compound; space group; case; functional; remark; ionization potential [eV]; experiment
CdMgTe2; P3m1; (11-20) surface, 7.0 Å film; r2SCAN meta-GGA; -; 5.9; -
zinc-blende Si0.5Ge0.5(110) surface; F-43m; slab thickness 9.8 Å, H-passivated; r2SCAN meta-GGA; -; 4.7; -
antimony telluride (Sb2Te3); -; 2D slab; WC; -; 5.1; -
delta-gallium selenide; P6_3mc; 2D slab, 1 monolayer; DFT-LDA; -; 6.0; GaSe (P-6m2): ionisation energy = 5.4 eV (ultraviolet photoemission in ultrahigh vacuum)
zinc-blende gallium antimonide(110) surface; F-43m; 10.8 Å thick; DFT (PBE); -; 4.4; ionisation energy = 4.91 eV ((110) face)
α-molybdenum ditelluride; -; 2D slab, 1 monolayer; HSE06@PBE; -; 5.0; MoTe2 (P63/mmc): ionisation energy = 4.9 eV ((0001) face, photoemission)
monoclinic MnSbS2Br(010) surface; C2/m; 7.6 Å thick; DFT (PBE); -; 5.2; -
Zr2Pt2SeS7; -; sheet; DFT (PBE); doubtful; 6.2; -
ilmenite magnesium metastannate(11-20) surface; -; 8.0 Å thick; HSE06 hybrid DFT; -; 7.8; -
ordered Sc0.5In0.5N; -; thin (110)-oriented layer, t_film ≈ 9 Å, surface ∥ parent {100}_cubic, outermost Sc → Al; DFT (PBE); -; 4.3; -
rhombohedral KYS2(11-20) surface; R-3m; 8.1 Å thick; DFT (PBEsol); -; 4.7; -
M-type lutetium tantalate(010) surface; -; 16.3 Å thick; DFT (PBE); -; 7.2; -
BeZn2S2Se; Imm2; (010) surface, 22.2 Å film; DFT (PBEsol); -; 5.8; -
BiSbOS2; -; 2D slab; PBEsol+D3(BJ); doubtful; 4.9; -
tetragonal tin diselenide (SnSe2); I-42d; (110) surface, 22.3 Å thick; PW91; -; 6.2; -
Sb3GaSe4Te2; -; 2D slab; HSEsol; doubtful; 5.6; -
HgPbSTe; R3m; (11-20) surface, 7.2 Å film; DFT (PBEsol); -; 5.0; -
CdGePAs; R3m; (11-20) surface, 8.1 Å film; DFT (PBEsol); -; 4.9; -
ordered Sc0.5Al0.5N; -; thin (11-20)-oriented layer, ~9 Å slab cut parallel to the {110} planes of the cubic parent structure; DFT (PBEsol); -; 3.8; -
beta-ruthenium tetraphosphide(001) surface; P-1; 18.6 Å thick; HSE06@PBE; -; 5.5; -
silica (SiO2); -; thin (110)-oriented layer, ≈9-Å-thick layer; optB88-vdW; -; 8.0; -
rhombohedral InGaNAs(11-20) surface; R3m; 5.6 Å thick; PBE+D3; -; 4.6; -
beta-silicon nitride(0001) surface; -; 7.3 Å thick; DFT (PBE); -; 5.8; -
trigonal ordered In0.5Ga0.5S0.5Se0.5; P-3m1; 2D slab, 2 monolayers; r2SCAN+rVV10; -; 6.2; -